Calculated properties

r2SCAN+U+rVV10 predicts that CrTi2O6 in C2/m (remark: the magnetic order is undecided) has a max. atomic moment of 1.73 Bohr magnetons, a net magnetization of 0.25 T and a magnetic energy difference ΔE = E_other − E_FM (lowest-energy other order) of 0.0 meV per magnetic atom. DFT (r2SCAN) predicts that W6Co7 in R-3m has a net magnetization of 0.46 μ_B/atom. DFT (r2SCAN) predicts that GdMgTl in P63mc has a cell volume per atom of 25.7 Å^3/atom. r2SCAN+U+rVV10 predicts that Na2Mn3Cl8 in R-3m has a cell volume per atom of 23.6 Å^3/atom. When it is measured, the volume is 24.19 Å³/atom (diffraction). r2SCANh gives Sr2CrOsO6 in P4/mcc a formation energy from the elements of -2.42 eV atom⁻¹. DFT (PBE) gives AlB2-type BaGa2 in P6/mmm a cell volume per atom of 29.5 Å^3/atom. DFT (PBEsol) gives Rb2TaSbO6 in C2/m a cell volume per atom of 16.6 Å^3/atom. r2SCAN+rVV10 gives Y3BiO4Cl4 in R3m a cell volume per atom of 19.6 Å^3/atom.